According to rev-vdW-DF2, a two-dimensional structure of CdSnSSe in #160 (4 layers) (remark: doubtful: the gap is so narrow that the bands may be crossed or inverted) has a theoretical minimum direct band gap of 0.065 eV.

At the PBE+D3(BJ) level, 14H-cadmium iodide in #156 shows a theoretical minimum direct band gap of 2.384 eV. In the lab, CdI2 (P63mc) shows a smallest direct gap of 3.8 eV (at an unstated temperature, by optical reflectivity, on a single crystal).

At the HSE06@PBE level, ilmenite-type lithium niobate in #148 shows a theoretical minimum direct band gap of 5.927 eV. Experiment gives LiNbO3 (R3c) a smallest direct gap of 3.8 eV (single crystal, optical absorption).

At the DFT (LDA) level, a sheet of WTe2 in R3m (1 layer) shows a theoretical minimum direct band gap of 0.996 eV.